Computed values

According to PBEsol, Al$_{2}$LaO$_{6}$Sc (Fm$\bar{3}$m, no. 225) has a volume of 10 Å³ per atom. According to PBE, CdPbS$_{2}$ (Pmn2$_{1}$, no. 31) has a density of 5.856 g/cm³, a mean distance to the nearest neighbour of 2.630 Å, a lattice constant a of 4.256 Å, a lattice constant b of 10.81 Å and a mean distance from the S site to its first shell of neighbours of 2.921 Å. At the rigid-ion Morse (force field) level, ZrSiO4 (I41/amd) (-1.5% uniaxial strain along [110]) shows a volume of 11 Å³ per atom. Experimentally, unstrained ZrSiO4 (I41/amd) has a volume of 10.90 Å³/atom (diffraction). At the LDA level, AgAlLi$_{2}$ (Fm$\bar{3}$m, no. 225) (with the lattice vectors of Li$_{2}$AgSn) shows a lowest optical phonon at the zone centre (negative if imaginary) of 105.8 cm⁻¹. According to vdW-DF-cx, ordered Sb$_{2}$Se$_{0.5}$S$_{2.5}$ (P2$_{1}$/m, no. 11) has a mean electron mass of 0.44 electron masses. According to GFN1-xTB (tight binding), In5GaN6 (P31m) has a volume of 17 Å³ per atom. According to LDA, ordered Mg$_{2}$Sn$_{0.25}$Si$_{0.25}$Ge$_{0.5}$ (I4/mmm, no. 139) has a volume of 22 Å³ per atom. According to HSE06+D3(BJ), zinc-blende gallium arsenide (F$\bar{4}$3m, no. 216) has a calculated band gap of 1.1 eV. Measurements on it find a band gap of 1.35 eV (ZnS type, 298 K).